Simulation summary

Calculations on LiCdP (P6₃mc) with r²SCAN+rVV10 yield a magnetization M of 0.00 μB/atom.
With r²SCAN, we obtain for VRuBe₂ (Fm3̄m) an atomic volume of 10.7 Å^3/atom.
Calculations on LaGdAu (Amm2) with r²SCAN yield a G-modulus of 10 GPa and an E of 29 GPa.
With G₀W₀@HSE06, we obtain for AgMnF₃ (Cmcm) (start: HSE06) a HSE06+G0W0 band gap of 4.56 eV, a minimum direct quasiparticle gap within a single spin channel (G_0W_0, HSE06 starting point) of 4.59 eV, a CBM exchange splitting (G0W0, HSE06 starting point) of 0.00 eV and a splitting between majority- and minority-spin valence band edges in HSE06-based G0W0 of 0.00 eV.
Calculations on beta-TaON with HSE06 yield a ΔEf of -2.03 eV atom⁻¹.
Calculations on Zr₅AlSb₃ (P6₃/mcm) with r²SCAN yield a ΔEf of -0.80 eV atom⁻¹.
With r²SCAN, we obtain for ZrCr₂B₆ (P6/mmm) (no spin) a density of 5.76 g/cm³, a cohesive energy Ec of 5.99 eV atom⁻¹ and a N(EF) of 0.69 per eV per atom.
With PBEsol, we obtain for TlSe-type TlInTe2 (I4/mcm) an atomic volume of 31.5 Å^3/atom. Experiment gives it a volume of 32.38 Å³/atom (diffraction).
Calculations on MnFeGa₆N₈ (P3m1) with r²SCAN yield a magnetization M of 0.06 μB/atom.
Calculations on Ba2AuNbO6 (I4/m) with HSE06 yield an atomic volume of 14.7 Å^3/atom.
Calculations on MoMn₃B₄ (Pm) (double counting: fixed, kelvin: 600) with PBEsol+DMFT at 600 K with a fixed double counting yield a magnetic-ion PDOS normalized to the total DOS at the poorer DMFT gap edge (0 when the gap is absent or determined by a wide band) of 0.0 %.
Calculations on ThSi₂ (P6/mmm) with r²SCAN yield a density of 7.81 g/cm³, a cohesive energy Ec of 5.72 eV atom⁻¹ and a N(EF) of 0.43 per eV per atom. Experimentally, ThSi2 (P6/mmm) has a density of 7.78 g/cm³ (β, hexagonal, theoretical (X-ray) density).